Simulation summary

SrMnGe2O6 in C2/c, pH: 7, window: pH by a Pourbaix diagram (r2SCAN+U, with tabulated energies of ions and oxides) → energy above the Pourbaix hull at pH = 7 and E = 0.6 V 0.10 eV per atom, fraction of atoms, not counting oxygen and hydrogen, that pass into solution or the gas phase at pH 7 and a potential of 0.6 V 100 %, volume ratio of oxygen-containing solid products to the parent phase at pH 7 and 0.6 V 0.0